Compound; Symmetry; System; Method; Remark; Theoretical direct band gap [eV]; observed
4H-stannic selenide; -; -; LDA (VWN); doubtful: the gap is so narrow that the bands may be crossed or inverted; 0.389; SnSe2 (CdI2 type (C6), P-3m1): smallest direct gap = 1.62 eV (direct transition, optical absorption)
MgZn3S4; Pmn21; (100) surface, 9.6 Å film; HSE06@PBE; -; 3.943; Zn0.75Mg0.25S (alloy, P63mc): band gap = 3.95 eV (film, 300 K, optical transmission)
ordered Ga₀.₄Al₀.₆P; Cm; -; GGA-PBEsol; -; 1.929; -
GaAl₂P₃ (11-20) surface; P3m1; 9.7 Å film; HSE; -; 1.864; -